[HSE06] monoclinic Cu₃AsTe₂Se₂ [C2, No. 5]: E_f = -0.2 eV per atom
[GGA-PBEsol] orthorhombic GaAl₃N₂As₂ [Cmm2, No. 35]: volume per atom = 16 A^3/atom
[r2SCAN+rVV10] tetragonal Mn3Ge [I4/mmm] (remark: not the ground state): total magnetic moment per atom = 2.5 μ_B/atom; vs measured: saturation moment per atom 0.23 μB (D0_22, 298 K, composition Mn3.4Ge)
[r²SCAN] tetragonal ZnRb₂Cl₄ [I4/mmm, No. 139]: wavenumber of the lowest-lying optical phonon at the Brillouin zone centre (negative if imaginary) = 57.63 cm-1, mean electronic dielectric constant ε∞ = 2.754, n_avg (long-wavelength limit, mean over directions) = 1.660, optical anisotropy Δn (ne − no) = -0.039
[GGA-PBEsol] Ag2FeVS4 [Amm2], on the lattice of Ag2FeSnS4: ⟨dNN⟩ = 2.344 Å, average V-site bond length (4 nearest neighbors) = 2.264 Å
[r2SCAN+rVV10] trigonal GaMnInF₆ [P312, No. 149], -1.5% biaxial strain in the (0001) plane: volume per atom = 16 A^3/atom
[optB86b-vdW] orthorhombic Pt₃W [Pmmm, No. 47]: electronic density of states near the Fermi level (within about 0.2 eV) = 0.651 states/eV per atom, mean magnitude of the group velocity on the Fermi surface = 5.635 10⁵ m/s
[optB88-vdW] tetragonal SrCsSb [P4/nmm, No. 129]: average electron effective mass = 0.20 mₑ
[DD-r2SCANH] tetragonal Li₂ClBr [P4̄m2, No. 115]: computed min. direct gap = 8.428 eV
[LC-ωPBE] tetragonal AlSb [P4₂/mnm, No. 136], -1% uniaxial strain along [110]: volume per atom = 29 A^3/atom; vs measured: unstrained AlSb (F-43m): volume 28.86 Å³/atom (diffraction)
[r2SCAN+rVV10] orthorhombic Co₄Zr₃Ge₄ [Immm, No. 71], -2.4% biaxial strain in the (001) plane: volume per atom = 14 A^3/atom
[r2SCAN+D3(BJ)-ATM] Hf3CN [R3m]: electronic density of states near the Fermi level (within about 0.2 eV) = 0.549 states/eV per atom